With rVV10, we obtain for AlBN2 (Amm2) (at 1.5 GPa) a lattice constant a of 6.321 Å, a lattice constant b of 2.783 Å, a lattice constant c of 14.99 Å, a density of 2.485 g/cm³, a mean distance to the nearest neighbour of 1.562 Å and a shortest distance from N to its first shell of neighbours of 1.385 Å.
With PBEsol, we obtain for Ag2InAl3 (Fmm2, No. 42) (remark: doubtful) a lattice constant a of 5.411 Å and a lattice constant c of 8.830 Å.
Calculations on tin(IV) bromide (P-43m, No. 215) with r2SCAN+D3(BJ) yield a lattice constant a of 5.670 Å, a density of 3.992 g/cm³ and a mean distance to the nearest neighbour of 2.456 Å. Measurements on SnBr4 (P21/c) find a density of 3.7 g/cm³ (298 K).
With PBEsol, we obtain for WMo (Cmme, No. 67) (-0.75% equibiaxial strain in (001)) a lattice constant a of 3.114 Å, a lattice constant b of 4.410 Å, a lattice constant c of 8.950 Å, a density of 15.12 g/cm³, a mean distance to the nearest neighbour of 2.699 Å and a shortest distance from W to its first shell of neighbours of 2.699 Å.
With PBEsol, we obtain for Sr2HfTiO6 (I4/m, No. 87) (-1.5% equibiaxial strain in (001)) a lattice constant a of 5.516 Å, a lattice constant c of 8.121 Å, a density of 6.687 g/cm³, a mean distance to the nearest neighbour of 2.083 Å, a shortest distance from Ti to its first shell of neighbours of 1.934 Å and a longest distance from Ti to its first shell of neighbours of 1.990 Å.
Calculations on Ga2TeSe (Fmmm, No. 69) with PBE yield a lattice constant a of 6.567 Å, a lattice constant b of 11.33 Å, a lattice constant c of 11.44 Å, a density of 5.402 g/cm³ and a mean distance to the nearest neighbour of 2.725 Å.
Calculations on BiSb3SeTe5 (Cm, No. 8) with PBE+D3(BJ) yield a lattice constant a of 19.98 Å, a lattice constant b of 4.256 Å, a lattice constant c of 7.371 Å, a density of 6.894 g/cm³, a mean distance to the nearest neighbour of 3.011 Å and a β of the conventional cell of 97.13 °.
Calculations on LiCoSbO4 (Imma, No. 74) with PBE+U yield a lattice constant a of 6.027 Å, a lattice constant b of 6.195 Å and a lattice constant c of 8.830 Å.
With r2SCAN, we obtain for ZrCo6Ge3Si3 (P-6m2) a lattice constant a of 4.948 Å, a lattice constant c of 7.551 Å, a density of 7.746 g/cm³ and a mean distance to the nearest neighbour of 2.374 Å.
With r2SCAN, we obtain for NbVO5 (Pmn21) (-3% uniaxial strain along [010]) a lattice constant a of 3.713 Å, a lattice constant b of 3.885 Å, a lattice constant c of 12.44 Å, a density of 4.143 g/cm³, a mean distance to the nearest neighbour of 1.773 Å and a shortest distance from Nb to its first shell of neighbours of 1.790 Å.
With LDA, we obtain for antiferrodistortive europium titanate (+1.2% equibiaxial strain in (001)) a lattice constant a of 5.433 Å, a lattice constant c of 7.715 Å, a density of 7.229 g/cm³, a mean distance to the nearest neighbour of 2.049 Å, a shortest distance from O to its first shell of neighbours of 1.929 Å and a longest distance from O to its first shell of neighbours of 1.956 Å. As measured, unstrained EuTiO3 (perovskite type, Pm-3m) has a density of 6.952 g/cm³ (X-ray cell volume). As measured, unstrained EuTiO3 (tetragonal perovskite, I4/mcm) has a = 5.512, c = 7.816 Å (100 K, synchrotron powder XRD).
With PBE+D3(BJ), we obtain for WZrS2Te2 (Pm, No. 6) (+0.8% [010] uniaxial strain) a lattice constant a of 6.152 Å, a lattice constant b of 3.430 Å, a lattice constant c of 13.47 Å, a density of 6.994 g/cm³, a mean distance to the nearest neighbour of 2.586 Å and a shortest distance from Zr to its first shell of neighbours of 2.477 Å.